Computed values

iridium palladium silicide IrPdSi2 (space group Pmm2, No. 25), keeping the IrNiSi2 lattice by DFT (PBEsol) -> calculated electronic band gap 0.00 eV
MgBe2As2 (space group P-3m1) by r2SCAN meta-GGA -> calculated electronic band gap 0.86 eV
Sc-Hf-Ni compound ScHfNi4 (space group F-43m, No. 216) by DFT (PBEsol) -> calculated electronic band gap 0.00 eV
cubic cesium lead bromide (space group Pm-3m, No. 221), +5.4% shear deformation between [001] and [110] by GLLB-SC -> calculated electronic band gap 2.65 eV
MoGePt (space group I4mm, No. 107) by DFT (PBE) -> calculated electronic band gap 0.00 eV
Sn5S3Se7 (space group P3m1, No. 156), ε_biax = -3% in the (0001) plane by HSE06@PBE -> calculated electronic band gap 1.05 eV
BiSbSe3, sheet by PBE+D3 -> calculated electronic band gap 0.64 eV
Cd6S2Se3Te (space group P31m, No. 157), uniaxially strained by -1.2% along [0001] by HSE06@PBE -> calculated electronic band gap 1.67 eV
cadmium oxide, sheet by PBE+D3(BJ) -> calculated electronic band gap 0.00 eV
rocksalt strontium telluride, ε_biax = +1.6% in the (001) plane by HSE06@PBE -> calculated electronic band gap 2.45 eV; vs expt.: unstrained SrTe (Fm-3m): smallest direct gap = 3.6 eV (optical spectroscopy)
copper calcium oxide Cu2CaO2 (space group C2/c, No. 15), keeping the Cu2PbO2 lattice by DFT (PBE) -> calculated electronic band gap 1.45 eV
HfO2 (space group P-3m1) by r²SCAN+rVV10 -> calculated electronic band gap 4.92 eV; vs expt.: HfO2 (monoclinic, P21/c): band gap = 6.0 eV (approximate)
La2PdCuSi4 (space group Amm2) by TPSS -> calculated electronic band gap 0.00 eV
Nb2AsP (space group Pc), +1.5% uniaxial strain along [001], other dimensions held by DFT (PBE) -> calculated electronic band gap 0.00 eV
hafnium vanadium platinum selenide HfVPtSe6 (space group P3m1, No. 156), ε_biax = +2% in the (11-20) plane by DFT-LDA -> calculated electronic band gap 0.00 eV
lanthanum yttrium aluminum oxide LaYAl2O6 (space group P-3m1, No. 164) by HSE06@PBE -> calculated electronic band gap 5.15 eV
InAlSeTe (space group P3m1, No. 156), ε_biax = -0.8% in the (0001) plane by HSE06@PBE -> calculated electronic band gap 1.02 eV
Ga2AlN2As (space group P3m1, No. 156), uniaxially strained by +3.6% along [11-20] by r2SCAN meta-GGA -> calculated electronic band gap 0.00 eV
cadmium tin sulfide CdSnS2 (space group P4mm, No. 99) by TPSS -> calculated electronic band gap 0.00 eV
tin magnesium oxide SnMgO2 (space group P4mm, No. 99) by PBE0+D3(BJ) -> calculated electronic band gap 2.91 eV
Al2NP (space group P-4m2, No. 115) by HSE06+D3(BJ) -> calculated electronic band gap 0.00 eV
wurtzite GaN (space group P63mc), +1.5% biaxial strain in the (0001) plane, other dimensions held by PBE0@PBE -> calculated electronic band gap 3.33 eV; vs expt.: unstrained GaN (P63mc): band gap = 3.4 eV (bulk)
scandium indium bismuth oxide ScInBi2O6 (space group R3, No. 146), +2.25% shear deformation between [0001] and [11-20] by GLLB-SC -> calculated electronic band gap 5.09 eV
NbPtSe2Te2 (space group Pm, No. 6), keeping the VPtSe2Te2 lattice by r²SCAN+D3(BJ) -> calculated electronic band gap 0.00 eV
ZrSi2O6 (space group C222), +1.2% biaxial strain in the (001) plane by mBJ -> calculated electronic band gap 6.38 eV
LiInPI (space group R3m, No. 160), under an applied pressure of 2 GPa by PBE+D3(BJ) -> calculated electronic band gap 0.55 eV
K3B2Nb3O12 (space group P31m, No. 157) by PBE0@PBE -> calculated electronic band gap 5.00 eV
scandium aluminum phosphide Sc5Al2P7 (space group C2/m, No. 12), (010) in-plane biaxial strain of +2%, no out-of-plane cell relaxation by LAK -> calculated electronic band gap 0.00 eV
Al4TeSe2S (space group P3m1, No. 156) by PBE+D3(BJ) -> calculated electronic band gap 0.61 eV
SrPbHfTiO6 (space group Pmmm, No. 47) by DFT-LDA -> calculated electronic band gap 2.20 eV
MnNi3B2C2 (space group P-6m2, No. 187) by DFT (PBE) -> calculated electronic band gap 0.00 eV
titanium dioxide (anatase), ε_biax = -1.2% in the (001) plane by PBE0 -> calculated electronic band gap 4.47 eV; vs expt.: unstrained TiO2 (anatase, I41/amd): band gap = 3.2 eV